Formula & Space group & System & Theory & Volume [Å³ per atom] & expt. \\
\hline
orthorhombic Ag7BiCu8Al16S32 & Cmm2 & - & r2SCAN & 19.9 & - \\
rhombohedral Ta3W2Ni4 & R-3m & - & r2SCAN & 13.9 & - \\
monoclinic Zn8AuSb16F63 & Cm & - & rev-vdW-DF2 & 14.9 & - \\
hexagonal Ba2GaTaO6 & P6_3mc & - & r2SCAN & 13.4 & - \\
triclinic Li4CaMg2Si2N6 & P-1 & - & HSEsol & 10.3 & - \\
monoclinic InAs2O6 & Cc & - & HSE06 & 14.2 & - \\
monoclinic LiCa3YO5 & C2 & - & r2SCAN & 13.2 & - \\
NaCa3IrO6 & R-3c & - & r2SCAN & 12.4 & - \\
Ba2Ti3TaAs4O2 & Cmmm & - & r2SCAN & 20.5 & - \\
β-MoSi2 & P6_222 & no spin & r2SCAN & 13.3 & MoSi2 (I4/mmm): volume = 13.42 Å³/atom (diffraction) \\
Hf3Zr3Ta2O6N2S8 & P1 & - & r2SCAN & 15.2 & - \\
rhombohedral Ba4Be4Ge19 & R3c & - & r2SCAN & 21.8 & - \\
NaMgTaIr & P4/nmm & - & r2SCAN & 21.0 & - \\
triclinic MoSi7Se8S7Cl & P1 & - & r²SCAN+rVV10 & 25.1 & - \\
orthorhombic Na2FeO4 & Cmcm & - & r²SCAN+U+rVV10 & 13.1 & - \\
monoclinic CuTiRuO6 & Pc & - & r2SCAN & 10.1 & - \\
Re16Al16Si15As & P4mm & - & r2SCAN & 13.5 & - \\
SrMn3InAl7Te16 & P1 & - & HSE06 & 33.6 & - \\
sulvanite Cu3NbTe4 & P-43m & - & r2SCAN & 26.4 & - \\
tetragonal CuAl2PS2 & I-4m2 & - & r2SCAN & 19.0 & - \\
orthorhombic Sc4GeSe3 & Pnnm & - & r2SCAN & 20.7 & - \\
orthorhombic Mg4Ag11Be & Cmcm & - & r2SCAN & 17.0 & - \\
tetragonal Ba3ScPt2Zn2O3 & P4/mmm & - & r2SCAN & 20.1 & - \\
hexagonal GaO(OH) & P6_3mc & - & r²SCAN+rVV10 & 8.8 & GaO(OH) (Pnma): volume = 8.22 Å³/atom (293 K, diffraction) \\